First-principles data

Task: estimate the HSE06@PBE result for a two-dimensional (2D) nanosheet of ordered SnSe0.25S0.75 (space group #6) (1 monolayer).
Answer: theoretical band gap E_g 1.4 eV
In experiments on SnSe0.25S0.75 (alloy, orthorhombic, Pnma), the smallest direct gap is 1.2 eV (film, UV-Vis transmission).